Calculations on Hg3STe2 [Imm2, orthorhombic] with WC yield a lowest optical phonon at the zone centre (negative if imaginary) of 24.17 cm⁻¹. With rev-vdW-DF2, we obtain for dinitrogen monoxide [Pnma, orthorhombic] (at 6 GPa) (remark: doubtful) a hole mass (harmonic mean over directions) of 2.762 m_e. Calculations on Bi2GaSbTe6 [P1] with HSE06 hybrid DFT (remark: doubtful: the cells may differ in a second way, such as a distortion that only some of them made, so their differences needn't come from the stated change) yield a calculated band gap of 0.79 eV. With DFT (PBEsol), we obtain for cerium disilicide [I41/amd, tetragonal] (on the lattice of PuSi2) a density of states within about 0.2 eV of the Fermi level of 1.444 states/eV per atom. With SOGGA11, we obtain for Hf3NbCN2 [Imm2, orthorhombic] (+0.5% uniaxial strain along [001]) a density of states within about 0.2 eV of the Fermi level of 0.418 states/eV per atom, an energy relative to the unstrained cell of 0.307 meV/atom and a uniaxial stress, positive in tension of 1.851 GPa. Calculations on sulfuric anhydride [P21/c, monoclinic] (+6.75% shear strain between [001] and [010]) with HSE06+D3(BJ) yield an onset of strong absorption (10 per μm) of 8.468 eV, a reflectance at 589 nm of 5.796 %, a refractive index at 589 nm of 1.634, an extinction coefficient at 589 nm of 0.000, a refractive index at 193 nm of 1.802 and an extinction coefficient at 193 nm of 0.000. Calculations on CoNi4Si10 [C2/m, monoclinic] with r2SCAN meta-GGA yield a volume of 12.8 Å³ per atom. Calculations on LiBiO2 [P21/m] with PBE0 yield a calculated band gap of 4.18 eV. With DFT (PBEsol), we obtain for ZnCd4S3Se2 [R3m, rhombohedral] a volume of 25.0 Å³ per atom. Calculations on Lu2SSe2 [Immm, orthorhombic] (+1% uniaxial strain along [001]) with AM05 yield a hole mass (harmonic mean over directions) of 0.332 m_e. Calculations on FeNi5 [P-62m, hexagonal] (on the lattice of PdNi5) with DFT (PBEsol) yield a density of states within about 0.2 eV of the Fermi level of 1.141 states/eV per atom, a spin polarisation near the Fermi level of -70.70 %, a largest spin moment on one atom of 2.811 μB, a magnetocrystalline anisotropy (positive for an easy axis) of 0.021 meV/atom, a magnetocrystalline anisotropy per volume (positive for an easy axis) of 0.296 MJ/m³ and an orbital moment of the most magnetic element of 0.052 μB. With HSE06 hybrid DFT, we obtain for SnV2O6 [C2/c, monoclinic] a calculated band gap of 0.87 eV. With DFT (PBEsol), we obtain for FeCo4Pd2Pt3 [Pmm2, orthorhombic] (at 15 GPa) a longest distance from Fe to its first shell of neighbours of 2.635 Å and a change in volume of -5.445 %. With MACE-MPA-0 (machine-learned potential), we obtain for Mg3TaO4 [Cmmm] a volume of 10.1 Å³ per atom. With r2SCAN meta-GGA, we obtain for Cd7BeS6Se2 [P3m1] (-1% biaxial strain in the (11-20) plane) a hole mass (harmonic mean over directions) of 0.479 m_e, an energy relative to the unstrained cell of 1.416 meV/atom and a mean in-plane stress, positive in tension of -0.797 GPa. Calculations on C18H12N4 [P-1, triclinic] with HSE06+D3 yield a calculated smallest direct gap of 2.347 eV. Experiment gives InGaP2 (alloy, F-43m) a band gap of 1.9 eV (295 K). With vdW-DF-cx, we obtain for InGaP2 [P3m1] a calculated smallest direct gap of 0.527 eV. As measured, unstrained MgGeO3 (ilmenite, R-3) has a density of 4.97 g/cm³. Calculations on CaIrO3-type magnesium metagermanate (+1% biaxial strain in the (001) plane) with r2SCAN meta-GGA yield a lattice constant a of 2.838 Å, a lattice constant b of 9.428 Å, a lattice constant c of 6.903 Å, a density of 5.211 g/cm³, a mean distance to the nearest neighbour of 1.936 Å and a shortest distance from Ge to its first shell of neighbours of 1.897 Å. Calculations on Ti5MoFe6 [Immm, orthorhombic] with DFT (PBEsol) yield a volume of 12.5 Å³ per atom. Calculations on Hf2VS6 [R-3, rhombohedral] (+1.5% biaxial strain in the (0001) plane) with rev-vdW-DF2 yield a density of states within about 0.2 eV of the Fermi level of 0.532 states/eV per atom, a spin polarisation near the Fermi level of 96.18 %, a largest spin moment on one atom of 1.073 μB, an energy relative to the unstrained cell of 4.078 meV/atom and a mean in-plane stress, positive in tension of 2.210 GPa. With r2SCAN meta-GGA, we obtain for RuNi3SiGe [P-6m2, hexagonal] a density of states within about 0.2 eV of the Fermi level of 0.613 states/eV per atom. Calculations on Mn4CoGa [C2/m, monoclinic] with DFT (PBEsol) (remark: doubtful) yield a density of states within about 0.2 eV of the Fermi level of 0.877 states/eV per atom, a spin polarisation near the Fermi level of -6.85 % and a largest spin moment on one atom of 1.971 μB. Calculations on CaPdSnGe [R3m, rhombohedral] with r2SCAN meta-GGA yield a density of states within about 0.2 eV of the Fermi level of 0.377 states/eV per atom and a mean Fermi velocity of 5.682 10⁵ m/s. Calculations on Cd4SSe3 [Pmm2, orthorhombic] (on the lattice of Hg4SSe3) with r2SCAN meta-GGA yield a mean electron mass of 0.10 electron masses.